Computed values

Na5PS4Br2 in Amm2, orthorhombic, vacant S site (Va(S)) | the study of a defect in DD-RSH-CAM (in r2SCAN+rVV10's lattice) | defect's deepest level by DD-RSH-CAM, from the nearer band edge: 1.84 eV | anion vacancy's donor level below the conduction-band bottom, by DD-RSH-CAM: 3.75 eV
TaCuGa2 intermetallic in P4/mmm, tetragonal, (111) slab | RPBE | adsorption energy of H by RPBE: -0.43 eV | adsorption energy of OH by RPBE: -0.88 eV | adsorption energy of H less that of OH by RPBE: 0.44 eV
Sc4O4(OH)2S in R-3m, rhombohedral | GW (G0W0@r2SCAN) | calculated band gap: 4.2 eV
Na2SrBi3ReO13 in P-3 | vdW-DF-cx | volume: 16 Å³/atom
LiScHfZrS6 in C2 | DD-r2SCANH with spin-orbit coupling | calculated band gap: 2.2 eV
TaO(BO3) in Imma, orthorhombic | r2SCAN+rVV10 | net moment: 0.0 μB/atom
NaLiSiB3 in R-3m, rhombohedral | HSE06 | calculated least direct gap: 2.14 eV
CaMgS2 (calcium magnesium sulfide) in Pmma, orthorhombic | an optimally tuned hybrid | calculated band gap: 4.7 eV
alpha-NaFeO2-type SrHfN2(10-14) surface in R-3m, rhombohedral | r2SCAN | ionization energy: 2.9 eV
CaIrGe (calcium iridium germanide) in P4/nmm, tetragonal | r2SCAN | bulk modulus: 81 GPa
NaGaO2 in Pnma | r2SCAN+rVV10 | energy of formation: -2.0 eV/atom
lanthanum orthoniobate in Cmc21, orthorhombic | r2SCAN | volume: 14 Å³/atom; vs lab value: LaNbO4 (C2/c): volume 13.85 Å³/atom (diffraction)
EuCdZn6Ni8(CN)32 in I-4, tetragonal | r2SCAN (remark: the magnetic order is undecided) | largest atomic moment: 6.63 μB | magnetisation: 0.05 T | lead of parallel spins over the best other order: 0.0 meV per magnetic atom
CdAl2P4H4 in I-4, tetragonal | HSEsol | energy of formation: -0.3 eV/atom
Ca7MnTaW7O32 in P1, triclinic, element: O | r2SCAN+U+rVV10 | energy of a vacancy of O in a face: 3.70 eV
glaserite-type thallous molybdate in P-3m1, trigonal | DD-r2SCANH with spin-orbit coupling | excess of the least direct gap over the band gap by DD-r2SCANH: 0.17 eV